| Compound | Symmetry | System | Theory | Result | observed |
|---|---|---|---|---|---|
| C4H10N2O4 | P2_12_12_1 | -1% biaxial strain in the (001) plane | DD-RSH-CAM | calculated E_gap 9.65 eV | unstrained C4H10N2O4 (P212121): optical gap 5.1 eV (single crystal, UV-vis absorbance and diffuse reflectance edge) |
| PbMg3SeTe3 | Pmm2 | - | PBEsol+D3(BJ) | mh* (harmonic average over directions) 0.707 m_e | - |